First-principles data

Mg5S3Se2 in Cm / AM05 / calculated lowest direct bandgap 2.969 eV
Zr3HfO8 in P-4m2, -2.4% axial strain along [001] at fixed cross-section / HSE06@PBE / calculated lowest direct bandgap 6.083 eV
cubic barium zirconium oxide, under uniaxial strain of -1.6% in the [110] direction / HSE06@PBE / calculated lowest direct bandgap 5.162 eV; vs expt.: unstrained BaZrO3 (cubic perovskite, Pm-3m): smallest direct gap 4.86 eV (UV-visible transmittance)
Pt2CsTe3 in R-3m / BLYP / calculated lowest direct bandgap 0.679 eV
LiCuCl2 in R-3m, at 9 GPa / GGA-PBE / calculated lowest direct bandgap 2.737 eV
WTiO5 in Pmma / r²SCAN / calculated lowest direct bandgap 1.095 eV
ZrSiN2O in Cc / optB88-vdW / calculated lowest direct bandgap 3.236 eV
silicon(IV) oxide in P6422 / HSE06@PBE / calculated lowest direct bandgap 7.571 eV; vs expt.: SiO2 (P42/mnm): optical gap 8.75 eV (single crystal, 290 K, optical absorption threshold)
MoW2Si6 in C222, (001)-plane biaxial strain: +3% / HSE / calculated lowest direct bandgap 0.677 eV
LiNbO3-type zinc metagermanate, (0001)-plane biaxial strain: -1% / HSE06@PBE / calculated lowest direct bandgap 3.598 eV
ZnCdS2 in P3m1, -4.5% biaxial strain in (0001), no Poisson relaxation / GGA-PBE / calculated lowest direct bandgap 1.307 eV
ScInN2 in Cm, -2.25% uniaxial strain along [010], other dimensions held / r²SCAN / calculated lowest direct bandgap 1.775 eV
rutile-type zirconium(IV) oxide, +2.4% biaxial strain in (100), no Poisson relaxation / r²SCAN / calculated lowest direct bandgap 3.927 eV; vs expt.: unstrained ZrO2 (monoclinic, P21/c): smallest direct gap 5.3 eV (electron energy loss spectroscopy)
lanthanum scandium oxide in P2/m / HSEsol / calculated lowest direct bandgap 4.556 eV; vs expt.: LaScO3 (Pnma): band gap 6.0 eV (onset of optical conductivity)
ilmenite cadmium metastannate in R-3, -1.5% biaxial strain in (0001), no Poisson relaxation / GGA-PBEsol / calculated lowest direct bandgap 1.311 eV; vs expt.: unstrained CdSnO3 (ilmenite, R-3): band gap 3.07 eV
CdI2-type zirconium(IV) selenide / r²SCAN+rVV10 / calculated lowest direct bandgap 1.347 eV; vs expt.: smallest direct gap 1.61 eV